Simulation summary

Task: estimate the GW (G0W0@PBE) result for half-Heusler ZrNiSn.
Answer: calculated minimum vertical band gap 1.631 eV
Experimentally, ZrNiSn (F-43m) has a smallest direct gap of 1.0 eV (half-Heusler, single crystal, optical reflectivity with Kramers-Kronig analysis).